Computed values

compound & space group & case & method & remark & result & measured \\
\hline
Fe$_6$CGe$_2$ & P$\bar{6}$2m, hexagonal & - & DFT (r2SCAN) & - & elastic stiffness constant C$_{13}$ 140.9 GPa; elastic stiffness constant C$_{33}$ 277.3 GPa; elastic stiffness constant C$_{44}$ 114.7 GPa; maximum local spin moment 2.489 μB; Poisson's ratio (Voigt–Reuss–Hill average) 0.323; polycrystalline longitudinal sound velocity 5.970 km s⁻¹ & - \\
PbGe$_2$Cl$_6$ & C2/m, monoclinic & -3% strain applied along the [100] axis & rev-vdW-DF2 & - & V/N 32 Å³/atom & - \\
tetragonal Nb$_5$Ge$_3$ & - & -0.5% equibiaxial strain in (100) & DFT (r2SCAN) & - & mean density of states in a window of roughly ±0.4 eV centred on E$_F$ 0.411 states/eV per atom; strain energy 1.036 meV/atom; avg. in-plane stress (+ = tension) -2.013 GPa & - \\
NaClF & I4/mmm, tetragonal & - & DFT (LDA) & doubtful: it includes the strain energy of another functional's geometry & formation energy from the elements -2.0 eV per atom & - \\
C$_6$H$_{18}$Cr$_2$N$_{12}$ & R$\bar{3}$, rhombohedral & - & r2SCAN+rVV10 & - & CBM effective mass 3.85 m0 & - \\
CdZn$_5$Se$_2$Te$_4$ & P3m1, trigonal & - & DFT-PBEsol & - & direction-averaged hole mass m$_h$ (harmonic mean) 0.227 m0 & - \\
La6Pt2Au & P-31m & - & DFT (r2SCAN) & - & formation energy from the elements -0.7 eV per atom & - \\
ZrNi$_6$Ge$_6$ & P6/mmm, hexagonal & - & DFT (r2SCAN) & - & V/N 13 Å³/atom & - \\
MgLuPd4In2 & R-3m & -0.75% uniaxial strain along [0001] & PET-MAD-S 1.6 (machine-learned potential) & - & V/N 18 Å³/atom & - \\
SbSe$_2$ & C2/m, monoclinic & -1% equibiaxial strain in (001) & DFT (LDA) & - & CBM effective mass 0.23 m0 & - \\
Be$_3$CdHg$_3$S$_7$ & R3m, rhombohedral & -1% strain applied along the [0001] axis & DFT (r2SCAN) & - & a-axis length 3.825 Å; lattice constant c 68.06 Å; ρ 5.579 g/cc; average distance from each atom to its closest neighbor 2.258 Å; shortest center-to-vertex distance in the Hg coordination polyhedron 2.449 Å; longest center-to-vertex distance in the Hg coordination polyhedron 2.536 Å & - \\
Mn$_4$GaAlN$_2$ & P$\bar{6}$m2, hexagonal & - & PET-OMat-S (machine-learned potential) & - & min. optical phonon freq. at Γ (imag. as negative) 77.72 cm⁻¹ & - \\
Ni2Cu2In5Bi & P3m1 & - & hybrid DFT (HSE06) & - & calculated band-gap energy 0.0 eV & - \\
KRhCl$_6$ & R$\bar{3}$, rhombohedral & - & SevenNet-0 (machine-learned potential) & doubtful: it relaxed to a cell whose proportions differ from the given one's by over 8% & formation energy from the elements -0.9 eV per atom & - \\
HgRuBa2N & P4/mmm, tetragonal & - & hybrid DFT (HSE06) & - & formation energy from the elements -0.4 eV per atom & - \\
tetragonal BaCoS2 & P4/nmm & - & DFT-PBEsol & - & mean density of states in a window of roughly ±0.2 eV centred on E$_F$ 0.722 states/eV per atom; spin polarization near E$_F$ -4.34 %; maximum local spin moment 0.091 μB & ordered moment = 3 μB (for Co, roughly, by neutron diffraction, on a powder) \\